First-principles data

formula	symmetry	case	functional	remark	electron effective mass m* [m0]	experiment
monoclinic Na$_{4}$FeO$_{3}$	Cc	[001] axis strained by +2%, remaining dimensions unchanged	DFT-PBEsol	-	0.44	-
monoclinic CdHgS$_{2}$	Cm	-	DFT-r2SCAN	-	0.08	-
tetragonal Pb$_{2}$ZrHfO$_{6}$	P4mm	(001) plane strained biaxially by -0.5%	DFT-PBE	-	0.33	-
monoclinic AuSbW$_{2}$O$_{8}$	P2	-	DFT (LDA)	-	1.57	-
tetragonal HfTiO$_{4}$	I$\bar{4}$m2	+2.25% shear, axes [110] and [001]	rSCAN	doubtful: the cells may differ in a second way, such as a distortion that only some of them made, so their differences needn't come from the stated change	1.05	-
orthorhombic SnGeSe$_{2}$	Pmc2$_{1}$	under uniaxial strain of -2% in the [100] direction	DFT (LDA)	-	0.25	-
zinc blende ZnS	-	+2.4% equibiaxial strain in (001), other strain components zero	DFT-PBE	-	0.16	unstrained ZnS (zincblende, F-43m): electron mass = 0.34 m_e (average mass at zone centre)
tetragonal BaCuTeF	P4/nmm	-	WC	-	0.32	-
monoclinic ZnGeO$_{3}$	C2/c	under uniaxial strain of +2.4% in the [001] direction	PBE+D3(BJ)	-	0.29	-
layered LiNbO$_{2}$	-	(0001) plane strained biaxially by +3%	DFT-PBE	doubtful	0.70	-
cubic KTaO$_{3}$	Pm$\bar{3}$m	(111) plane strained biaxially by +0.8%	DFT-PBE	doubtful: the result may have an error that comes from the set-up or the analysis	0.41	unstrained KTaO3 (perovskite, Pm-3m): electron mass = 0.8 m_e (density-of-states, Seebeck coefficient)
tetragonal InGa$_{2}$AlAs$_{4}$	P$\bar{4}$m2	under uniaxial strain of -1.2% in the [100] direction	DFT-PBEsol	-	0.03	-
monoclinic Ge$_{8}$SSe$_{7}$	Cm	-	RPBE	-	0.23	-
wurtzite InP	P63mc	-	DFT-PBE	-	0.04	InP (P63mc): electron mass = 0.078 m_e (nanostructure, along c, magneto-photoluminescence up to 29 T)
m-HfO$_{2}$	-	2.5 GPa	DFT-PBE	-	1.34	-
tetragonal NbOCl$_{3}$	P4$_{2}$/mnm	1.5 GPa	rSCAN	-	1.03	-
orthorhombic Al$_{5}$P$_{2}$As$_{2}$Sb	Imm2	-	DFT (LDA)	-	0.34	-
monoclinic MgTiO$_{3}$	C2/m	+3% equibiaxial strain in (001), other strain components zero	DFT-PBE	-	4.56	-
rhombohedral BaSrTi$_{2}$O$_{6}$	R3m	(0001) plane strained biaxially by -1.6%	optB88-vdW	-	0.93	-
tetragonal YIn$_{4}$N$_{5}$	I4/m	(001) plane strained biaxially by -1.5%	DFT (LDA)	-	0.12	-
SnGeBi$_{4}$S$_{8}$	-	2D sheet	PW91	-	0.16	-
SnSb$_{2}$S$_{2}$Te$_{2}$	-	2D sheet, +2% equibiaxial in-plane strain	DFT-PBE	-	0.28	-
monoclinic Li$_{3}$AgB$_{4}$C$_{4}$	P2/m	-	AM05	-	0.28	-
trigonal Tl$_{2}$AuInCl$_{6}$	P$\bar{3}$m1	-	DFT-PBE	-	0.64	-